Computed values

r²SCAN+U run on La2TiVO6 (P21/c), (010)-oriented surface, top layer O, then O and La, from the bulk band edges finished: E_vac − E_VBM = 3.5 eV
r²SCAN run on CoP2 (P21/c), (001)-oriented surface, top layer P, then P and Co, from the bulk band edges finished: E_vac − E_VBM = 5.4 eV
HSE run on MgPSe2S (C2/m), (001)-oriented surface, top layer 2 Se, then S, from the bulk band edges finished: E_vac − E_VBM = 6.7 eV
r²SCAN run on Zn2OSe (I-42d), (110)-oriented surface, top layer Zn, then OSe, from the bulk band edges finished: E_vac − E_VBM = 5.9 eV
HSE run on In3AlAs4 (P-43m), (210) surface, ending in half a plane of In over As, from the bulk band edges finished: E_vac − E_VBM = 5.4 eV
HSE run on Ag2S2O7 (P-1), (001)-oriented surface, top layer half a plane of O, then half a plane of O and S, from the bulk band edges finished: E_vac − E_VBM = 8.8 eV
HSE run on AgGaSeS (I212121), (101)-oriented surface, top layer Ag, then S, from the bulk band edges finished: E_vac − E_VBM = 6.1 eV
HSE run on Cd2Si2AsP3 (C2), (100)-oriented surface, top layer half a plane of AsP, then CdSi, from the bulk band edges finished: E_vac − E_VBM = 5.9 eV
HSE run on Na2O2 (P-62m), (11-20)-oriented surface, top layer 2 Na, then Na and 6 O, from the bulk band edges finished: E_vac − E_VBM = 3.5 eV
HSE run on LaMnSbO6 (P312), (11-20) surface, ending in O over O and O, from the bulk band edges finished: E_vac − E_VBM = 8.2 eV
HSE run on LaSb3O9 (Cmcm), (001) surface, ending in half a plane of LaO over O, from the bulk band edges finished: E_vac − E_VBM = 6.2 eV
r²SCAN run on Ba3Y2WO9 (P-3m1), (10-10) surface, ending in half a plane of O over BaY, from the bulk band edges finished: E_vac − E_VBM = 5.9 eV
HSE run on Hf2Pd2InBi (I-42d), (101)-oriented surface, top layer HfBi, then Pd and HfIn, from the bulk band edges finished: E_vac − E_VBM = 4.1 eV
r²SCAN+rVV10 run on SrAu2SnS4 (I222), (011)-oriented surface, top layer half a plane of Sr, then S, from the bulk band edges finished: E_vac − E_VBM = 4.5 eV
HSE run on SrRuF6 (P-1), (1-10)-oriented surface, top layer F, then F and F, from the bulk band edges finished: E_vac − E_VBM = 8.6 eV
r²SCAN run on SrSnO3 (Imma), (101)-oriented surface, top layer Sr2O2, then O, from the bulk band edges finished: E_vac − E_VBM = 4.4 eV [experiment: SrSnO3 (Pnma): ionisation energy = 7.923 eV (film, 11 nm, in situ UPS)]